Simulation summary

Crystal  Space group  Theory  Result  measured
Ca<sub>7</sub>Sn<sub>6</sub>  No. 62  r2SCAN meta-GGA  avg. Bader charge (Ca) 1.36 e; avg. Bader charge (Sn) -1.59 e  -
(NS<sub>2</sub>)(AsF<sub>6</sub>)  No. 12  r2SCAN+rVV10  mean atomic volume 15 A^3/atom  -
Ti<sub>2</sub>TeS<sub>2</sub>  No. 11  r2SCAN meta-GGA  volume-specific absorption cross-section σ<sub>abs</sub>/V of a small sphere in H₂O (400–700 nm) 16 μm²/μm³; volume-specific absorption cross-section σ<sub>abs</sub>/V of a small sphere in H₂O (700–1350 nm) 7.3 μm²/μm³  -
beta-AgAlO<sub>2</sub>  -  HSE06 hybrid DFT  computed direct band gap 2.64 eV; computed band gap including spin-orbit coupling 2.34 eV  band gap = 2.95 eV (powder)
CoSi3P3  P21  r2SCAN meta-GGA  m<sub>h</sub>* along b 1.2 m_0; hole effective mass at 7° from the a axis 1.2 m_0; hole mass 7° off the ab-plane normal 2.1 m_0  -
CsMnN<sub>2</sub>  No. 64  r2SCAN meta-GGA  mean Cs Bader volume 33.8 Å3; mean Mn Bader volume 8.9 Å3; mean N Bader volume 16.6 Å3  -
YGaIrO6  P-31c  r2SCAN meta-GGA  mean Ir spin moment together with the spin it induces in its surroundings 2.76 μ_B  -
La5Ag2In  I4/mcm  r2SCAN meta-GGA  relative change in magnetic moment per unit volumetric strain, (dM/M)/(dV/V) 4.44; bulk modulus (K) 40.6 GPa  -